formula & space group & case & observed & functional & remark & result \\
\hline
orthorhombic NbIr5 & Cmmm, orthorhombic & - & - & DFT (PBEsol) & without LO-TO splitting & highest phonon wavenumber at q = 0 (without LO–TO splitting) 235 1/cm \\
trigonal GeSi5C5Sn & P3m1, trigonal & (0001)-plane biaxial strain: +1.6% & - & DFT (r2SCAN) & without LO-TO splitting & highest phonon wavenumber at q = 0 (without LO–TO splitting) 870 1/cm \\
tetragonal copper(II) sulfate & I-4, tetragonal & with the lattice vectors of AgSO4 & unstrained CuSO4 (Pnma): highest zone-centre phonon = 1195 cm⁻¹ (powder, Raman) & DFT (PBEsol) & doubtful: the cells may be in different spin or electronic states, so their differences needn't come from the stated change; without LO-TO splitting & highest phonon wavenumber at q = 0 (without LO–TO splitting) 1015 1/cm \\
rhombohedral La2PtSe & R-3m, rhombohedral & - & - & hybrid DFT (HSE06) & - & compression modulus 67 GPa \\
tetragonal TiNbCu6 & P4/mmm, tetragonal & - & - & SevenNet-0 (machine-learned potential) & - & ΔHf 0.01 eV per atom \\
triclinic Ba2Sr2Ti2Te3Se5 & P1, triclinic & - & - & DFT (PBEsol) & doubtful & harmonic mean of the directional hole effective masses 0.859 m0 \\
tetragonal Cs2Sr2BiAs & P4mm, tetragonal & - & - & PET-OMAD-S (machine-learned potential) & - & ΔHf -0.77 eV per atom \\
orthorhombic Ni2CuAl & Pmmm, orthorhombic & - & - & MACE-MPA-0 (machine-learned potential) & - & atomic volume 11.7 Å3/atom \\
In8As5Sb3 & R3m & - & - & r2SCAN+D3(BJ)-ATM & doubtful: it includes the strain energy of another functional's geometry & ΔHf -0.29 eV per atom \\
dolomite-type BaB2SnO6 & - & - & - & DFT (r2SCAN) & - & lowest zone-center optical phonon frequency (negative if imaginary) 94.40 1/cm; mean clamped-ion dielectric constant 3.044; static refractive index n(0) averaged over directions 1.745; birefringence (ne − no) -0.102 \\
GaScIn2N4 & Cm & -2% biaxial strain in the (100) plane & - & MACE-MPA-0 (machine-learned potential) & - & strain energy Es 11.71 meV per atom; mean in-plane stress (negative in compression) -8.243 GPa \\
NiAs-type magnesium selenide & P6_3/mmc, hexagonal & (0001)-plane biaxial strain: +1.5% & - & AM05 & - & strain energy Es 4.043 meV per atom; mean in-plane stress (negative in compression) 2.038 GPa \\
HfZr2N & C2 & - & - & DFT (LDA) & doubtful: it includes the strain energy of another functional's geometry & ΔHf -1.14 eV per atom \\
hexagonal CaY3 & P-6m2, hexagonal & - & - & WC & - & atomic volume 32.9 Å3/atom \\
trigonal CaIn2Si2 & P-3m1, trigonal & - & - & SCAN & - & N(E) within ~0.2 eV of EF 0.109 states/eV per atom \\
monoclinic Ag3Al2GaO6 & C2/m, monoclinic & - & - & vdW-DF2 & doubtful & harmonic mean of the directional hole effective masses 1.452 m0 \\
Mg2GeSiAs4 & I-4 & - & - & DFT (LDA) & - & harmonic mean of the directional hole effective masses 0.198 m0 \\
tetragonal Ti4Zn & I4/mmm, tetragonal & - & - & DFT (r2SCAN) & - & cell length a 2.889 angstrom; unit cell dimension c 19.84 angstrom; crystallographic density Dx 5.151 g/cc; ⟨dNN⟩ 2.819 angstrom; mean Zn–neighbor distance (12 nearest neighbors) 2.816 angstrom \\
trigonal NiAsTe & P3m1, trigonal & - & - & rVV10 & - & crystallographic density Dx 6.874 g/cc; ⟨dNN⟩ 2.489 angstrom; cell length a 3.808 angstrom; unit cell dimension c 5.024 angstrom; avg. NN distance at the As site (3 neighbors) 2.442 angstrom \\
rhombohedral MgCd2ZnTe4 & R3m, rhombohedral & - & - & DFT (r2SCAN) & - & atomic volume 33.2 Å3/atom \\
CsCu3Se2 & P-3m1 & - & - & PBEsol+D3(BJ) & - & atomic volume 26.3 Å3/atom \\
monoclinic VSeCl & C2/m, monoclinic & - & - & HSE06+D3(BJ) & - & atomic volume 19.0 Å3/atom \\
h-BN & P63/mmc & - & volume = 9.04 Å³/atom (diffraction) & rev-vdW-DF2 & - & atomic volume 8.9 Å3/atom \\
orthorhombic Pb4SnS3Se2 & Imm2, orthorhombic & - & - & hybrid DFT (HSE06) & - & calculated VBM–CBM gap 0.54 eV \\